Computed values

- Be2SSe [I-42d], +1.6% uniaxial strain along [100], other dimensions held: PBEsol energy difference ΔE with respect to the unstrained lattice 1.692 meV/atom, uniaxial stress (+ tensile, − compressive) 2.269 GPa
- GaAsSiO [P4/nmm], in the unit cell of CrAsSiO: PBEsol (remark: without LO-TO splitting) highest-frequency Γ mode without LO–TO splitting 413 cm⁻¹
- Ca2CuAuO4 [P4/mmm]: PBEsol average volume per atom 14 Å3/atom
- Au2Al2S3Se [C2]: MACE-MPA-0+D3(BJ) (machine-learned potential) lowest optical phonon frequency at Γ (imaginary shown as negative) -36.73 cm⁻¹
- V2In [I4/mmm]: PET-OMat-S (machine-learned potential) E_form 0.1 eV per atom
- Ga2AlP3 [Cmc2_1]: HSE06 calculated energy band gap 2.3 eV
- LaInSiSn [Pmmm]: PET-OMAD-S (machine-learned potential) E_form -0.4 eV per atom
- TiGeTe4 [P2_12_12]: r2SCAN DOS near EF (about ±0.4 eV) 0.544 states/eV per atom, highest phonon frequency at q = 0 for the cell used in the calculation 247.0 cm⁻¹
- ScHfRuPt [F-43m]: PBEsol lowest optical phonon frequency at Γ (imaginary shown as negative) 114.6 cm⁻¹
- BaSrMnTeO6 [F-43m]: PBEsol (remark: not the ground state) elastic Debye temperature θD 383.0 K
- 8H-SiC [P63mc], at 5 GPa: r2SCAN (remark: without LO-TO splitting) highest-frequency Γ mode without LO–TO splitting 985 cm⁻¹ [expt.: SiC (3C (zinc blende), F-43m) at ambient pressure: highest zone-centre phonon = 797.5 cm⁻¹ (292 K, FTIR reflectance)]
- Ti2Ge5C7 [R3m], biaxial ε∥ = +2.4%, (0001) plane: PET-OMat-S (machine-learned potential) average volume per atom 13 Å3/atom